formula; symmetry; system; method; remark; result; measured
ilmenite-type CdSnO3; -; -; PBE+D3; doubtful: it includes the strain energy of another functional's geometry; formation energy per atom -1.42 eV atom⁻¹; -
monoclinic HgAlInTe2Se2; C2; -; SevenNet-l3i5 (machine-learned potential); -; "modulus of rigidity (Hill average) 13.36 GPa; Hill Young's modulus EH 34.08 GPa; ν (Hill average) 0.275; vL (polycrystal) 2.778 km s⁻¹; shear sound speed (polycrystalline) 1.547 km s⁻¹; Debye temperature ΘD from the average sound velocity 161.4 K"; -
trigonal PdNi; P-3m1; -; DFT (PBEsol); without LO-TO splitting; highest-frequency Γ mode without LO–TO splitting 275 cm^-1; -
tetragonal SrCdO2; P4/mmm; in the unit cell of SrCaO2; DFT (PBEsol); -; "mean nearest-neighbour (NN) spacing 2.485 Å; average nearest-neighbor distance at the 6-coordinate Cd site 2.487 Å"; -
monoclinic Ba2Al4AsP3; P2_1; -1.5% strain along [100], no Poisson relaxation; HSE06 hybrid DFT; doubtful: it includes the strain energy of another functional's geometry; strain energy -1.240 meV/atom; -
GeBi2SeTe3; Imm2; -; HSE06 hybrid DFT; -; calculated VBM–CBM gap 0.20 eV; -
tetragonal SrNb2O6; P4/mmm; -; PET-OMat-S (machine-learned potential); -; V/N 14.3 Å3/atom; SrNb2O6 (P21/c): volume = 13.18 Å³/atom (diffraction)
ScInSi2O7; C2; +2% biaxial strain in the (010) plane; DFT (PBEsol); -; "strain energy 7.031 meV/atom; half-trace of the in-plane stress tensor (compression negative) 4.985 GPa"; -
TiHfGe2; Cmmm; at 5 GPa; r2SCAN meta-GGA; -; "a-axis length 3.778 Å; lattice parameter b 4.762 Å; c lattice constant 7.421 Å; density ρ 9.244 g/cc; mean nearest-neighbour (NN) spacing 2.619 Å; average nearest-neighbor distance at the 12-coordinate Hf site 2.939 Å"; -
cubic perovskite SrNbO3; -; -1% strain applied along the [110] axis; DFT-LDA; -; lowest Γ-point phonon frequency excluding acoustic modes (imaginary reported as negative) 101.3 cm^-1; -
matlockite-type BiOI; -; +1.6% biaxial (001) strain at constant perpendicular cell length; PBE+D3(BJ); -; "strain energy 5.003 meV/atom; half-trace of the in-plane stress tensor (compression negative) 2.142 GPa"; -
trigonal Ni2In3; P-3m1; under an applied pressure of 16 GPa; DFT (PBEsol); -; relative volume variation -10.41 %; -
cubic Au3NbSe4; P-43m; -; r2SCAN meta-GGA; doubtful; mean clamped-ion dielectric constant 7.851; -
rhombohedral LaBi2AlO6; R3; -; DFT (PBEsol); doubtful; directionally averaged hole effective mass (harmonic mean) 2.337 m₀; -
trigonal Ga2NP; P3m1; -0.75% strain applied along the [11-20] axis; PET-OMat-S (machine-learned potential); -; "strain energy 0.416 meV/atom; tension-positive uniaxial stress -1.120 GPa"; -
rhombohedral RuNi; R-3m; +1.6% biaxial (0001) strain at constant perpendicular cell length; PET-OMat-S (machine-learned potential); -; "strain energy 11.17 meV/atom; half-trace of the in-plane stress tensor (compression negative) 8.616 GPa"; -
trigonal InGa2SbAs2; P3m1; -; PET-OMat-S (machine-learned potential); -; "elastic constant C44 25.10 GPa; ν (Hill average) 0.261; empirical Vickers hardness estimate 4.215 GPa; vL (polycrystal) 4.067 km s⁻¹; shear sound speed (polycrystalline) 2.312 km s⁻¹; Debye temperature ΘD from the average sound velocity 252.4 K"; -
rhombohedral ScBiFe2O6; R3; spin-unpolarized; DFT (PBEsol); doubtful; energy relative to the ferromagnetically initialized state 312.5 meV per Fe atom; -
orthorhombic GaAlNAs; Pmm2; -2% strain applied along the [001] axis; PET-OMAD-S (machine-learned potential); -; V/N 15.9 Å3/atom; -
LaYAl2O6; R32; -; DFT (PBE); doubtful; directionally averaged hole effective mass (harmonic mean) 1.023 m₀; -
Sr2SnPbO6; P4/mmm; -; SCAN; -; calculated VBM–CBM gap 0.00 eV; -
MgCd2ZnS4; Cm; on the lattice of MgCd2ZnSe4; TPSS; -; calculated direct gap Eg,dir 1.520 eV; -
FeCoPdRu; Pmmm; -; DFT (PBEsol); -; magnetic moment per atom 0.99 μB per atom; -
rhombohedral NaNdS2; R-3m; (0001)-plane biaxial strain: +0.5%; PET-OMat-S+D3(BJ) (machine-learned potential); without LO-TO splitting; highest-frequency Γ mode without LO–TO splitting 262 cm^-1; -